DFT results

| crystal | space group | case | method | calculated band-gap energy [eV] | experiment |
|---|---|---|---|---|---|
| K$_{2}$Au$_{2}$HfTe$_{4}$ (potassium gold hafnium telluride) | C222 | - | HSE06 hybrid DFT | 1.28 | - |
| Sr$_{3}$Mg$_{2}$P$_{4}$ (strontium magnesium phosphide) | C2/m | biaxially strained by -1% in the (100) plane | HSE06 hybrid DFT | 0.47 | - |
| MnP-type NiSi | Pnma | +1.8% shear strain between [001] and [100] | HSEsol | 0.00 | unstrained NiSi (Pnma): band gap 0 eV (a metal, no gap) |
| TiMo4Al | C2/m | -0.75% uniaxial strain along [001] | DFT-LDA | 0.00 | - |